Calculated properties

Q: What does LDA give for InSb2O4Br [P4/mmm]?
A: The hole effective mass mh* harmonically averaged over directions is 0.780 m0, the Hill-averaged shear modulus GH is 46.84 GPa, the modulus of elasticity (Hill average) is 120.0 GPa, the elastic constant C11 is 191.6 GPa and the elastic constant C12 is 125.7 GPa.

Q: What does HSE06 give for AgIn3Sb2Te2 [P-4m2] (under biaxial strain of +2% in the (001) plane)?
A: The calculated minimum direct energy gap is 0.299 eV.

Task: estimate the PBEsol result for Be2GePbP4 [I-4].
Answer: DOS within ~0.2 eV of EF 0.021 states/eV per atom, Hill-averaged shear modulus GH 51.58 GPa, modulus of elasticity (Hill average) 127.0 GPa, elastic constant C11 128.6 GPa, elastic constant C12 54.50 GPa and elastic constant C13 52.98 GPa

Q: What does HSE06 give for the Ta-Ni-Co compound TaNiCo [P6_3/mmc]?
A: The compression modulus is 248 GPa.

Task: estimate the HSE06 result for BaAsF [Cmcm] (+1% biaxial strain in the (001) plane) (remark: doubtful).
Answer: DOS within ~0.2 eV of EF 0.161 states/eV per atom

Q: What does HSE06 give for the Mn-Ga-Al compound MnGa2Al6 [P-62m]?
A: The V/N is 15.5 Å3/atom.

Task: estimate the r2SCAN result for MgLaRu2Ge2 [P4mm].
Answer: DOS within ~0.2 eV of EF 0.371 states/eV per atom, Drude plasma energy ħω_p averaged over directions 2.871 eV, Drude plasma frequency for light polarized in the basal plane 3.032 eV, Drude plasma energy ħω_p along the c axis 2.520 eV, directionally averaged resistivity–mean free path product 25.96 10⁻¹⁶ Ω m² and ρ0λ within the basal plane 22.67 10⁻¹⁶ Ω m²

Q: What does PET-MAD-S 1.6 (machine-learned potential) give for Sc2GeTe [R3m]?
A: The lowest ω_opt(Γ) (< 0 if imaginary) is 112.0 cm⁻¹.

Task: estimate the HSE06 result for SrCu2Si [P63/mmc].
Answer: calculated band gap 0.00 eV

Task: estimate the mBEEF result for δ-Al3Ni2 [P-3m1] (-3% uniaxial strain along [11-20]).
Answer: DOS within ~0.2 eV of EF 0.252 states/eV per atom, E(ε) − E(0) 8.382 meV/atom and uniaxial stress (+ tensile, − compressive) -6.649 GPa

Q: What does MS-B86bl give for Sr2CaAu [P4mm] (remark: doubtful)?
A: The average Fermi velocity is 3.527 10⁵ m/s.

Task: estimate the r2SCAN result for PbGe2 [Imm2] (on the lattice of SnGe2).
Answer: DOS within ~0.2 eV of EF 0.078 states/eV per atom

Task: estimate the LDA (VWN) result for the Cd-Ag-Zn compound CdAgZn [P-6m2].
Answer: DOS within ~0.2 eV of EF 0.241 states/eV per atom and average Fermi velocity 11.46 10⁵ m/s

Q: What does HSE06 give for nickel palladium zinc arsenide (NiPdZn2As2) [P-4m2] (remark: doubtful: the cell and its end members may not have kept one structure)?
A: The E_mix (ref. NiZnAs and PdZnAs, both F-43m) is -9.964 meV/atom.

Task: estimate the r2SCAN result for NaIO3 [P63].
Answer: lowest ω_opt(Γ) (< 0 if imaginary) 87.15 cm⁻¹, average lattice thermal conductivity at 300 K 1.706 W/(m K), basal-plane (⊥ c) lattice thermal conductivity at T = 300 K 1.758 W/(m K) and mean phonon thermal conductivity κph at 300 K, excluding phonon-isotope scattering 1.707 W/(m K)

Q: What does HSE06 give for the Y-Lu-Al compound Y3LuAl4 [Im-3m]?
A: The formation energy is -0.47 eV per atom.

Q: What does MGGAC give for Cs2Rb2AuI2Cl [P2/m] (remark: doubtful)?
A: The hole effective mass mh* harmonically averaged over directions is 2.216 m0.

Q: What does LDA give for cubic AlN [F-43m]?
A: The calculated minimum direct energy gap is 4.287 eV.
Experimentally, AlN (F-43m) has a smallest direct gap of 5.93 eV (film, spectroscopic ellipsometry).

Q: What does SevenNet-l3i5 (machine-learned potential) give for BaPdAlSi2 [I4mm]?
A: The V/N is 20.8 Å3/atom.

Q: What does HSEsol give for MgTeO4 [I-4]?
A: The calculated band gap is 5.09 eV.

Q: What does PBEsol give for cesium mercury selenide (Cs2HgSe2) [I4/mmm]?
A: The isotropically averaged refractive index n(λ → ∞) is 1.882.

Q: What does SCAN give for L12 Pt3Sn [Pm-3m] (+0.5% biaxial strain in the (111) plane)?
A: The V/N is 15.8 Å3/atom.
As measured, unstrained Pt3Sn (Pm-3m) has a volume of 16.00 Å³/atom (diffraction).

Q: What does MACE-MPA-0 (machine-learned potential) give for lanthanum zinc silicide (La2ZnSi) [Pmc2_1]?
A: The compression modulus is 46 GPa.

Q: What does r2SCAN give for Sr2WCO6 [P-1]?
A: The Debye temperature from elastic constants is 387.7 K.

Q: What does r2SCAN give for yttrium nickel germanide (YNi2Ge2) [Fmmm]?
A: The DOS within ~0.4 eV of EF is 0.661 states/eV per atom and the highest Gamma-point phonon wavenumber of the calculated cell is 260.0 cm⁻¹.

Q: What does EAM (force field) give for Ni5Al [Cmmm] (-1.5% uniaxial strain along [001])?
A: The V/N is 10.9 Å3/atom.

Task: estimate the HSE06+D3(BJ) result for HfZr2S3Se3 [P3m1].
Answer: electron effective mass 0.54 m0

Q: What does HSEsol give for Ca5Mg [P4/mmm]?
A: The DOS within ~0.4 eV of EF is 0.817 states/eV per atom.

Task: estimate the r2SCAN result for cesium gold fluoride (CsAuF6) [R-3] (under biaxial strain of -1% in the (10-10) plane) (remark: without LO-TO splitting).
Answer: highest phonon wavenumber at q = 0 (without LO–TO splitting) 623 cm⁻¹
Measurements on unstrained CsAuF6 (R-3) find a highest zone-centre phonon of 640 cm⁻¹ (powder, infrared absorption).

Task: estimate the PET-OMat-S (machine-learned potential) result for the Ca-Sc-Ir compound CaSc2Ir3 [P4/mmm].
Answer: V/N 17.9 Å3/atom

Task: estimate the PBEsol result for Cs2PdH4 [P42/mnm] (+1.2% uniaxial strain along [001]).
Answer: E(ε) − E(0) 0.143 meV/atom and uniaxial stress (+ tensile, − compressive) 0.165 GPa

Task: estimate the r2SCAN result for gallium aluminum phosphide (Ga2Al5P7) [R3m].
Answer: lowest ω_opt(Γ) (< 0 if imaginary) 53.12 cm⁻¹, average lattice thermal conductivity at 300 K 51.22 W/(m K), basal-plane (⊥ c) lattice thermal conductivity at T = 300 K 62.13 W/(m K), lattice thermal conductivity κL along c at 300 K 29.39 W/(m K) and mean phonon thermal conductivity κph at 300 K, excluding phonon-isotope scattering 52.16 W/(m K)